Calculated properties

C16H10HgN4O2 (P-1) | rVV10 | orientationally averaged effective hole mass (harmonic average): 1.653 m0
potassium sodium oxide (K7NaO4) (Imm2) | MACE-MPA-0 (machine-learned potential) | volume per atom: 25.4 Å^3/atom
calcium palladium gallium germanide (Ca3PdGa3Ge2) (P-62m) | DFT-PBEsol | DOS within ~0.2 eV of E_F: 0.308 states/eV per atom
potassium hafnium oxide (K2Hf2O5) (C2/m) | DFT (LDA) | calculated minimum direct band gap: 3.472 eV
CdBa2Se2F2 (P-4m2), +3.6% shear, axes [100] and [001] | DFT-PBEsol | photon energy at which the absorption coefficient reaches 10 μm⁻¹: 3.073 eV | R(589 nm): 20.64 % | refractive index at 589 nm: 2.661 | Im(ñ) at 589 nm: 0.097 | refractive index at 193 nm: 1.622 | Im(ñ) at 193 nm: 1.625
magnesium mercury sulfide (MgHg3S4) (C2/m) | DFT-r2SCAN | volume per atom: 21.7 Å^3/atom
iron titanium sulfide (FeTi2S4) (Fd-3m) | SevenNet-l3i5 (machine-learned potential) (remark: not the ground state) | formation energy per atom: -1.06 eV/atom
CrPt3 intermetallic (I4/mmm), moments aligned ferromagnetically | DFT-r2SCAN | magnetic moment: 0.69 μB per atom [lab value: CrPt3 (Cu3Au type, Pm-3m): saturation moment per atom = 0.545 μB (0 K, ordered state)]
TlCdSbS (R3m) | BLYP | formation energy per atom: -0.25 eV/atom
lanthanum gold oxide (LaAuO2) (Pnnm) | DFT-PBEsol (remark: doubtful) | orientationally averaged effective hole mass (harmonic average): 0.967 m0
NiBaS2O8 (R-3) | DFT-r2SCAN | formation energy per atom: -1.96 eV/atom
beryllium copper gallium selenide (BeCuGaSe3) (Cc), biaxially strained by -1% in the (001) plane | GLLB-SC | conduction-band effective mass: 0.16 m0
rock salt GaAs (Fm-3m) | WC | volume per atom: 18.8 Å^3/atom [lab value: GaAs (F-43m): volume = 22.59 Å³/atom (diffraction)]
strontium iron iridium germanide (Sr2FeIr4Ge3) (P-4m2), uniaxially strained by +1.5% along [110] | DFT-PBEsol | magnetic moment: 0.31 μB per atom
cadmium zinc oxide (Cd4ZnO5) (R3m), pressurized to 8 GPa | DFT-r2SCAN (remark: doubtful: the gap is so narrow that the bands may be crossed or inverted) | calculated minimum direct band gap: 0.058 eV [lab value: Cd0.8Zn0.2O (alloy, Fm-3m): optical gap = 2.52 eV (film, Optical gap)]
RuPt2AgAl4 (Pmmm) | DFT-HSE06 | formation energy per atom: -0.82 eV/atom
nickel silver sulfide (Ni2AgS4) (P2/m), biaxially strained by -2.4% in the (001) plane | DFT-r2SCAN | cell length a: 5.853 Å | b: 6.791 Å | lattice constant c: 6.507 Å | density ρ: 5.030 g/cm3 | mean NN distance: 2.260 Å | minimum distance from Ag to its nearest neighbors: 2.451 Å
ytterbium iodide (YbI2) (Pnnm) | EV93 (remark: 4f levels left out) | median photon energy of the optical transitions: 7.283 eV
zirconium titanium bismuth phosphide (ZrTi3Bi2P2) (P3m1) | DFT-PBEsol | formation energy per atom: -0.89 eV/atom
Nb2SbO7F (Cmmm), biaxially strained by -3% in the (001) plane | DFT-HSE06 | calculated minimum direct band gap: 4.139 eV | E(ε) − E(0): 46.72 meV per atom | direction-averaged in-plane stress σ_ip (positive for tension): -22.24 GPa
calcium aluminum sulfide (Ca2Al2S5) (P-3m1), lattice parameters set to Ca2Al2Se5 values | HSE06+D3 | calculated minimum direct band gap: 2.260 eV | single-crystal elastic constant C11: 66.05 GPa | single-crystal elastic constant C12: 17.45 GPa | single-crystal elastic constant C13: -5.14 GPa | single-crystal elastic constant C33: -10.00 GPa | single-crystal elastic constant C44: 3.59 GPa
Al3In2AsSb4 (R3m) | r2SCAN-L | volume per atom: 30.3 Å^3/atom
manganese iridium germanide (MnIr4Ge6) (I-42m), lattice parameters set to MnCo4Ge6 values | DFT-PBEsol | bulk modulus B: 372 GPa
CdBe3S3Te (R3m) | PET-OMat-S (machine-learned potential) | bulk modulus B: 66 GPa